| Compound | Symmetry | System | experiment | Method | Remark | Result |
|---|---|---|---|---|---|---|
| Cu3AsS4 | P-43m, cubic | under biaxial strain of +2.4% in the (001) plane | unstrained Cu3AsS4 (Pmn21): volume 18.37 Å³/atom (diffraction) | GGA-PBEsol | - | V/N 18.1 Å³ per atom |
| LaNi4In | F-43m, cubic | - | - | MACE-MPA-0 (machine-learned potential) | - | Voigt–Reuss–Hill shear modulus 45.54 GPa; E_VRH 121.3 GPa; elastic stiffness constant C11 166.1 GPa; elastic stiffness constant C12 96.96 GPa; elastic stiffness constant C44 54.79 GPa; isotropic Poisson ratio (VRH) 0.332 |
| CaYB2O6 | R-3, rhombohedral | using the BaYB2O6 cell parameters | - | HSE06 | doubtful: the average over energy may be far from the value at the Fermi level itself, and can even change the other way | electronic density of states near the Fermi level (within about 0.2 eV) 0.636 states/eV per atom |
| Fe2AlV | Cmmm, orthorhombic | - | - | r²SCAN | - | V/N 11.4 Å³ per atom |
| Ca2Rh3As | R-3m, rhombohedral | under biaxial strain of +0.5% in the (0001) plane | - | GGA-PBEsol | - | electronic density of states near the Fermi level (within about 0.2 eV) 0.529 states/eV per atom; energy relative to the unstrained structure 0.624 meV per atom; average in-plane stress (tensile positive) 1.109 GPa |
| Co2NbSi2 | I4/mmm, tetragonal | - | - | HSE12s | - | V/N 12.3 Å³ per atom |
| CaO2 (calcium dioxide) | C2/c, monoclinic | +2% uniaxial deformation along [010] | - | GGA-PBEsol | - | static dielectric constant ε0 9.8 |
| Bi3InS6 | R3m, rhombohedral | (0001) biaxial strain, ε∥ = +4.5%, ε⊥ = 0 | - | PET-MAD-S 1.6+D3(BJ) (machine-learned potential) | - | energy relative to the unstrained structure 36.53 meV per atom; average in-plane stress (tensile positive) 4.840 GPa |